Simulation summary

Task: estimate the DFT-r2SCAN result for Li$_6$As$_2$O$_6$SeS (R3).
Answer: lowest zone-center optical phonon frequency (negative if imaginary) 77.06 cm-1

Task: estimate the DFT-HSE06 result for WNbZrSnS8 (P-1).
Answer: lowest zone-center optical phonon frequency (negative if imaginary) 37.65 cm-1

Q: What does MACE-MPA-0 (machine-learned potential) give for tetragonal Ni$_2$BaP$_4$?
A: The V/N is 18.1 Å³ per atom.

Q: What does HISS give for Mo$_4$NbTa (P$\bar{3}$m1) (remark: without LO-TO splitting)?
A: The ω$_{max}$(Γ) is 277 cm-1.

Task: estimate the DFT-PBEsol result for Nb4WCN4 (P-6m2).
Answer: electrical resistivity at 300 K 31.4 μΩ-cm

Task: estimate the MS2 result for AlPS2TeSe (P1) (1 + 1 superlattice) (remark: doubtful: it includes the strain energy of another functional's geometry).
Answer: E$_f$ -0.44 eV/atom

Task: estimate the rVV10 result for Pb$_2$CaBr$_2$Cl$_4$ (Cm).
Answer: shear modulus (VRH average) 8.15 GPa, E$_{Hill}$ 21.56 GPa, max. Γ phonon freq. (computed cell) 238.3 cm-1, mixing energy relative to CaPb$_2$Br$_6$ and CaPb$_2$Cl$_6$ in the C2/m structure 2.208 meV per atom, Poisson's ratio from the Hill-averaged bulk and shear moduli 0.322 and aggregate compressional wave velocity V$_P$ 2.637 km/s

Task: estimate the DFT-PBEsol result for CsC$_4$N$_3$ (P$\bar{1}$).
Answer: E$_f$ 0.12 eV/atom

Task: estimate the DFT-PBEsol result for Cs2Cd2F4BrCl (I4mm) (on the lattice of Rb2Cd2F4BrCl).
Answer: ε(0) 5.5

Task: estimate the rVV10 result for Ge$_4$S$_5$Te$_3$ (P3m1).
Answer: near-Fermi-level density of states (DOS, window half-width ≈ 0.4 eV) 0.405 states/eV per atom

Q: What does DD-r2SCANH give for NOF (P212121) (at 1.5 GPa) (remark: doubtful: the cells may differ in a second way, such as a distortion that only some of them made, so their differences needn't come from the stated change)?
A: The computed band gap E$_g$ is 6.13 eV.

Q: What does GLLB-SC give for CdBeSeTe (Pmm2) (uniaxial strain ε = +1% along [001])?
A: The computed smallest valence-to-conduction band gap at the same k-point is 1.813 eV.

Task: estimate the DFT-r2SCAN result for HfO2 (P42/nmc) (-1.2% biaxial strain in the (001) plane).
Answer: strain-induced change in total energy 6.693 meV per atom and average in-plane normal stress (+ tensile, − compressive) -7.904 GPa

Q: What does DFT-r2SCAN give for Hf4NbWAl6 (C2/m) (remark: without LO-TO splitting)?
A: The ω$_{max}$(Γ) is 328 cm-1.

Q: What does DFT-PBEsol give for palmierite-type Nb$_2$Ba$_3$O$_8$ (R$\bar{3}$m) (-3% (10$\bar{1}$0) biaxial strain) (remark: without LO-TO splitting)?
A: The ω$_{max}$(Γ) is 874 cm-1.

Task: estimate the SevenNet-l3i5 (machine-learned potential) result for Nb$_6$C$_2$ON$_3$ (Cm) (under biaxial strain of +2.4% in the (001) plane, other dimensions fixed) (remark: without LO-TO splitting).
Answer: ω$_{max}$(Γ) 639 cm-1

Q: What does DFT-r2SCAN give for AgPS$_3$ (Immm)?
A: The E$_f$ is -0.11 eV/atom.

Q: What does PET-MAD-S 1.6 (machine-learned potential) give for In$_2$AlPd$_9$ (Immm) (+0.8% (001) biaxial strain) (remark: without LO-TO splitting)?
A: The ω$_{max}$(Γ) is 231 cm-1.

Q: What does DFT-PBEsol give for Mg$_2$Na$_2$PSb (P4mm)?
A: The single-crystal elastic constant C13 is 18.80 GPa, the single-crystal elastic constant C33 is 61.91 GPa, the single-crystal elastic constant C44 is 15.09 GPa, the Poisson's ratio from the Hill-averaged bulk and shear moduli is 0.256, the aggregate compressional wave velocity V$_P$ is 4.571 km/s and the speed of sound (shear waves, polycrystal) is 2.618 km/s.

Task: estimate the DFT-PBEsol result for wurtzite indium monoantimonide (uniaxial strain ε = -0.75% along [0001]).
Answer: strain-induced change in total energy 0.458 meV per atom and σ (uniaxial, tension positive) -0.565 GPa

Q: What does HISS give for MgNb2Rh3 (P4/mmm)?
A: The V/N is 15.1 Å³ per atom.

Task: estimate the r2SCAN+D3(BJ) result for tetradymite-type Bi$_2$Se$_2$Te (at 1.5 gigapascals).
Answer: a-axis length 4.201 Å, unit-cell edge length c 29.08 Å, density 7.886 g/cm3, nearest-neighbor distance averaged over all atoms 2.927 Å, minimum first-shell distance around Se 2.856 Å and maximum first-shell bond length around selenium 2.856 Å
In experiments on Bi2Se2Te (skippenite, R-3m) at ambient pressure, the density is 7.94 g/cm³ (calculated from X-ray cell). In experiments on Bi2Se2Te (tetradymite type, R-3m) at ambient pressure, a = 4.218, c = 29.24 Å.

Q: What does DFT-PBEsol give for Si$_2$CGe (R3m)?
A: The E$_f$ is 0.30 eV/atom.

Task: estimate the HISS+SOC result for Ga$_3$In$_3$SbAs$_5$ (Pmm2).
Answer: computed band gap E$_g$ 0.66 eV

Task: estimate the OFR2 result for MoRbTeO$_6$ (P312).
Answer: E$_f$ -1.62 eV/atom

Task: estimate the DFT-PBEsol result for MoTaB$_2$ (Amm2).
Answer: near-Fermi-level density of states (DOS, window half-width ≈ 0.2 eV) 0.375 states/eV per atom, Fermi-surface average of v$_F$ 5.654 10⁵ m/s, polarization-averaged intraband plasma energy 5.952 eV and (ρλ)_avg over directions 9.224 10⁻¹⁶ Ω m²

Q: What does rVV10 give for MoTiSe$_3$Te (P3m1)?
A: The single-crystal elastic constant C33 is 52.10 GPa, the single-crystal elastic constant C44 is 8.47 GPa and the Poisson's ratio from the Hill-averaged bulk and shear moduli is 0.291.

Task: estimate the DFT-HSE06 result for Mn$_3$Al$_2$Hf (P4/mmm).
Answer: net magnetization 1.84 μB per atom

Task: estimate the PBEsol+SOC result for rhombohedral divanadium trioxide (under biaxial strain of -3% in the (10$\bar{1}$0) plane, other dimensions fixed).
Answer: computed band gap E$_g$ 0.00 eV
When unstrained V2O3 (phase not stated) is measured, the band gap is 0.6 eV (approximate, insulating phase below about 150 K).

Q: What does DFT-HSE06 give for ZnMg$_4$Se$_5$ (R3m) (uniaxial strain ε = +3% along [1$\bar{1}$00])?
A: The V/N is 26.0 Å³ per atom.

Q: What does rev-vdW-DF2 give for MoSeTe (R3m)?
A: The lowest zone-center optical phonon frequency (negative if imaginary) is 135.7 cm-1.

Q: What does DFT (LDA) give for SnPtLa (P$\bar{6}$m2)?
A: The V/N is 23.5 Å³ per atom.
Experimentally, SnPtLa (Pnma) has a volume of 23.63 Å³/atom (diffraction).